Simulation summary

ferroelectric NaNO2 / revTPSS / atomic volume: 13.8 Å3/atom [expt.: volume = 13.00 Å³/atom (30 K, diffraction)]
Nb3Au (space group Pm-3n) / r2SCAN+D3 / atomic volume: 17.5 Å3/atom [expt.: volume = 17.56 Å³/atom (diffraction)]
In2BP3O12 (space group P6_3/m) / HSEsol / atomic volume: 12.5 Å3/atom [expt.: volume = 12.42 Å³/atom (293 K, diffraction)]
LaAuSb2 (space group P4/nmm) / vdW-DF3-opt2 / atomic volume: 25.9 Å3/atom [expt.: volume = 25.66 Å³/atom (diffraction)]
K2O2 (space group Cmce) / r2SCAN+rVV10 / atomic volume: 18.4 Å3/atom [expt.: volume = 19.10 Å³/atom (diffraction)]
K2SO4 (space group Pnma) / r²SCAN / atomic volume: 15.3 Å3/atom [expt.: volume = 15.52 Å³/atom (296 K, diffraction)]
HgF2 (space group Fm-3m) / rev-vdW-DF2 / atomic volume: 14.6 Å3/atom [expt.: volume = 14.17 Å³/atom (diffraction)]
CsCl-type CsBr (space group Pm-3m) / revTPSS / atomic volume: 40.6 Å3/atom
K2Hg(CN)4 (space group Fd-3m) / HSEsol / atomic volume: 23.7 Å3/atom [expt.: volume = 23.61 Å³/atom (diffraction)]
zincospiroffite (Zn2Te3O8) / r²SCAN / atomic volume: 14.8 Å3/atom [expt.: volume = 14.82 Å³/atom (diffraction)]
Nd4InSbS9 (space group P4_32_12) / PBE+D3 / atomic volume: 23.5 Å3/atom [expt.: volume = 23.53 Å³/atom (293 K, diffraction)]
diamond (C) / revPBE+D3 / atomic volume: 5.6 Å3/atom [expt.: volume = 5.67 Å³/atom (diffraction)]
LiCrGe2O6 (space group P21/c) / r2SCAN0 / atomic volume: 10.7 Å3/atom [expt.: volume = 10.79 Å³/atom (295 K, diffraction)]
Rh2TiSn (space group I4/mmm) / vdW-DF3-opt2 / atomic volume: 15.5 Å3/atom
PdCrO2 (space group R-3m) / vdW-DF3-opt2 / atomic volume: 11.0 Å3/atom
LiYbW2O8 (space group P2/c) / revPBE+D3 / atomic volume: 12.1 Å3/atom [expt.: volume = 11.82 Å³/atom (diffraction)]